Calculated properties

Calculations on trigonal Hf4PtS6Se4 [P3m1] with PET-MAD-S 1.6+D3(BJ) (machine-learned potential) yield a shear modulus (Hill average) of 24.22 GPa, a Young's modulus (Hill average) of 59.78 GPa, an elastic constant C11 of 134.6 GPa, an elastic constant C12 of 29.50 GPa, an elastic constant C13 of 11.22 GPa and an elastic constant C33 of 35.84 GPa.
Calculations on alpha-P2Zn ([001] axis strained uniaxially by -1.5%) with HSE06 yield a calculated band gap of 2.13 eV. When unstrained P2Zn (P43212) is measured, the band gap is 2.1 eV (single crystal, indirect gap).
With LDA, we obtain for tetragonal Al3CoRu2 [P4/mmm] a lowest optical phonon at the zone centre (negative if imaginary) of 134.1 cm⁻¹.
With WC, we obtain for cubic Co3Mn [Pm-3m] a density of states within about 0.2 eV of the Fermi level of 1.758 states/eV per atom, a mean Fermi velocity of 2.273 10⁵ m/s, a spin polarisation near the Fermi level of -7.45 % and a largest spin moment on one atom of 2.489 μB. In experiments on Co0.75Mn0.25 (alloy, Fm-3m), the ordered moment is 0.6 μB (for Co, average moment).